Q: What does PET-MAD-S 1.6+D3(BJ) (machine-learned potential) give for orthorhombic Hg3MgSeTe3 (space group Pmm2, orthorhombic)?
A: The ΔEf is -0.41 eV per atom.

Task: estimate the r²SCAN result for A15 V3Ir (space group Pm-3n) (-1.5% uniaxial strain along [001]).
Answer: mean atomic volume 13.3 Å3/atom
As measured, unstrained V3Ir (Pm-3n) has a volume of 13.70 Å³/atom (diffraction).

Q: What does r2SCAN+D3(BJ) give for Hf2V3Pt (space group R-3m) (+1.5% uniaxial strain along [0001], other dimensions held)?
A: The electronic density of states near the Fermi level (within about 0.2 eV) is 0.755 states/eV per atom, the ΔE vs. the undeformed cell is 3.675 meV per atom and the stress along the uniaxial loading direction (positive for tension) is 4.926 GPa.

Task: estimate the r²SCAN result for tetragonal PdAgAl2 (space group P4/mmm, tetragonal).
Answer: ΔEf -0.46 eV per atom

Task: estimate the r²SCAN result for trigonal Li2TiN2 (space group P-3m1, trigonal).
Answer: wavenumber of the lowest-lying optical phonon at the Brillouin zone centre (negative if imaginary) 111.1 cm-1, average high-frequency dielectric constant 8.826 and n∞ (orientational average) 2.971

Task: estimate the HSE result for monoclinic Ca3Cd6BiSb2 (space group C2/m, monoclinic) (remark: doubtful).
Answer: electronic density of states near the Fermi level (within about 0.4 eV) 0.300 states/eV per atom

Q: What does rVV10 give for SnAs2Se2Te2 (space group R3m) (on the lattice of SnSb2Se2Te2) (remark: without LO-TO splitting)?
A: The highest optical phonon frequency at Γ is 165 cm-1.

Task: estimate the HISS result for tetragonal titanium monoboride (space group I41/amd, tetragonal).
Answer: computed bandgap energy 0.00 eV
As measured, TiB (Pnma) has a band gap of 0 eV (a metal, no gap).

Task: estimate the GGA-PBEsol result for orthorhombic V2Ni2PtPd (space group Pmm2, orthorhombic) (remark: without LO-TO splitting).
Answer: highest optical phonon frequency at Γ 274 cm-1

Q: What does r²SCAN give for BaHOBr (space group P63mc)?
A: The mean atomic volume is 23.8 Å3/atom.

Task: estimate the PET-OMAD-S (machine-learned potential) result for monoclinic PbZnSe2 (space group Cm, monoclinic) (at the lattice parameters of CdZnSe2) (remark: without LO-TO splitting).
Answer: highest optical phonon frequency at Γ 263 cm-1

Task: estimate the r²SCAN result for ε-Ag3Sn ([010] axis strained uniaxially by -0.75%).
Answer: wavenumber of the lowest-lying optical phonon at the Brillouin zone centre (negative if imaginary) 60.76 cm-1

Q: What does HSE give for rhombohedral Sc2InO (space group R-3m, rhombohedral)?
A: The computed bandgap energy is 0.00 eV.

Q: What does r²SCAN give for IrIn2 (space group I4/mcm) (remark: doubtful)?
A: The electronic density of states near the Fermi level (within about 0.2 eV) is 0.520 states/eV per atom.

Task: estimate the PET-MAD-S 1.6 (machine-learned potential) result for InAl3Sb2P2 (space group P3m1) (+1.5% uniaxial strain along [1-100]).
Answer: ΔE vs. the undeformed cell 1.474 meV per atom and stress along the uniaxial loading direction (positive for tension) 1.225 GPa

Task: estimate the HSE03 result for rhombohedral B5N2As3 (space group R3m, rhombohedral) (at 3 gigapascals) (remark: doubtful).
Answer: computed direct band gap 0.232 eV

Q: What does r²SCAN give for cubic Rh2CuGa (space group Fm-3m, cubic)?
A: The crystal density is 10.73 g/cm^3, the nearest-neighbor distance averaged over all atoms is 2.573 Å, the unit-cell parameter a is 5.942 Å and the Ga-site bond length averaged over the 8 nearest neighbours is 2.573 Å.

Task: estimate the r2SCAN+D4 result for rhombohedral Na3AuTe2 (space group R-3c, rhombohedral).
Answer: computed direct band gap 2.610 eV

Q: What does MACE-MPA-0 (machine-learned potential) give for monoclinic Sr2IrCd (space group Cm, monoclinic)?
A: The maximum phonon frequency at Γ (simulation cell) is 174.8 cm-1.

Q: What does SOGGA11 give for trigonal GaAlNP (space group P3m1, trigonal) ([11-20] axis strained uniaxially by -2.25%)?
A: The wavenumber of the lowest-lying optical phonon at the Brillouin zone centre (negative if imaginary) is 67.01 cm-1.

Q: What does r²SCAN give for tetragonal Mg3Ru2Ag (space group P4/mmm, tetragonal)?
A: The (ρλ)_avg over directions is 14.25 10⁻¹⁶ Ω m², the ρλ figure of merit for basal-plane transport is 14.37 10⁻¹⁶ Ω m² and the (ρλ)_c is 14.01 10⁻¹⁶ Ω m².

Q: What does r²SCAN give for stannite Cu2CdSiTe4 ([100] axis strained uniaxially by -2%) (remark: without LO-TO splitting)?
A: The highest optical phonon frequency at Γ is 353 cm-1.

Q: What does AM05 give for rhombohedral Ag5Sn (space group R32, rhombohedral)?
A: The mean atomic volume is 17.6 Å3/atom.

Q: What does DFT-LDA give for rutile titanium(IV) oxide?
A: The computed bandgap energy is 1.78 eV.
In experiments on it, the band gap is 3.0 eV (rutile, direct).